- rock-salt AgCl in Fm-3m, started as P21/m: PBE (remark: doubtful: it includes the strain energy of another functional's geometry) E − E_rocksalt 0.24 meV per atom
- Al3As2GaSb2 in Fmm2: PET-OMAD-S (machine-learned potential) E_form -0.2 eV per atom
- hcp Rh in P63/mmc, +1.6% uniaxial strain along [11-20]: PET-OMat-S (machine-learned potential) energy relative to the unstrained structure 3.418 meV per atom, tension-positive uniaxial stress 4.690 GPa
- CoN2 (cobalt nitride) in P-3m1: vdW-DF-cx mean density of states in a window of roughly ±0.2 eV centred on E_F 0.820 states/eV per atom, ⟨v_F⟩ 3.230 10⁵ m/s
- NbSe3TeW in P3m1: rev-vdW-DF2 mean density of states in a window of roughly ±0.2 eV centred on E_F 0.514 states/eV per atom
- O6Si2Sn in C2, -1% uniaxial strain along [100]: LDA calculated minimum direct band gap 3.247 eV
- zinc-blende BiGa in F-43m, -2% biaxial strain in the (110) plane: PET-MAD-S 1.6 (machine-learned potential) (remark: without LO-TO splitting) highest-frequency Γ mode without LO–TO splitting 197 cm-1
- marcasite-type RuSb2 in Pnnm: r2SCAN+rVV10 G_VRH 90.65 GPa, VRH Young's modulus 221.0 GPa, VRH Poisson's ratio 0.219, aggregate compressional wave velocity V_P 5.300 km/s, aggregate shear-wave velocity V_S 3.179 km/s
- chalcopyrite LiInTe2 in I-42d: r²SCAN direction-averaged hole mass m_h (harmonic mean) 0.389 m_0, G_VRH 11.80 GPa, VRH Young's modulus 30.75 GPa, elastic stiffness constant C11 34.67 GPa, elastic stiffness constant C12 19.08 GPa
- NaLaSn2O6 (sodium lanthanum tin oxide) in P4/mmm: MACE-MPA-0 (machine-learned potential) softest optical mode frequency at q = 0 (negative if unstable) -60.23 cm-1
- Ag3Cu3AlSn intermetallic in Pm, +1.2% biaxial strain in the (001) plane: MACE-MPA-0 (machine-learned potential) average volume per atom 16 Å³ per atom
- Co2NiSi6 (cobalt nickel silicide) in I4/mmm, +1% uniaxial strain along [100]: LDA average volume per atom 12 Å³ per atom
- As2PbS4 in Pnma, -0.75% uniaxial strain along [001]: PET-MAD-S 1.6 (machine-learned potential) average volume per atom 24 Å³ per atom [measured: unstrained As2PbS4 (Pnma): volume 23.16 Å³/atom (diffraction)]
- Ce3Ga intermetallic in Pm-3m, at 2 GPa: LDA unit-cell edge length a 4.434 Å, mass density 9.335 g/cc, nearest-neighbor distance averaged over all atoms 3.135 Å, minimum distance from Ga to its nearest neighbors 3.135 Å, longest Ga–neighbour distance in the first coordination sphere 3.135 Å, volumetric strain -2.632 %
- MoCo3 intermetallic in P-6m2, on the lattice of MoRu3: r²SCAN mean density of states in a window of roughly ±0.2 eV centred on E_F 1.029 states/eV per atom, ⟨v_F⟩ 2.802 10⁵ m/s, DOS spin polarization near E_F -50.57 %, maximum site-projected spin moment 2.012 μB
- WCo2Ni2Si7 (tungsten cobalt nickel silicide) in R3m, +1% biaxial strain in the (0001) plane: PBEsol average volume per atom 13 Å³ per atom
- GeMnO3 ilmenite: PBE+U average volume per atom 11 Å³ per atom [measured: GeMnO3 (Pbca): volume 12.07 Å³/atom (diffraction)]
- Fe4PbSi3 (iron lead silicide) in R3: PBE mean density of states in a window of roughly ±0.2 eV centred on E_F 0.875 states/eV per atom, DOS spin polarization near E_F -69.40 %, maximum site-projected spin moment 1.350 μB
- alpha-GeSe, -0.75% uniaxial strain along [001]: rev-vdW-DF2 average electron effective mass 0.23 m_0
- CdCuAl4O8 (cadmium copper aluminum oxide) in F-43m: MACE-MPA-0 (machine-learned potential) bulk modulus K 168 GPa
- CsCl-type CuZr, -2% biaxial strain in the (111) plane: PBE (remark: doubtful: the average over energy may be far from the value at the Fermi level itself, and can even change the other way) mean density of states in a window of roughly ±0.2 eV centred on E_F 1.350 states/eV per atom
- AsB3Sb2 in Imm2: PBEsol softest optical mode frequency at q = 0 (negative if unstable) 121.9 cm-1
- BaSrTa2O6 (barium strontium tantalum oxide) in Amm2: PBEsol mass density 8.554 g/cc, nearest-neighbor distance averaged over all atoms 2.163 Å, unit-cell edge length a 7.717 Å, lattice parameter b 3.159 Å, unit cell dimension c 10.88 Å, mean distance d_avg of the 6 nearest atoms from the Ta site 2.064 Å
- RbLiSr2Cl6 (rubidium lithium strontium chloride) in P4/mmm, at 3 GPa: HSE06 calculated bandgap 5.3 eV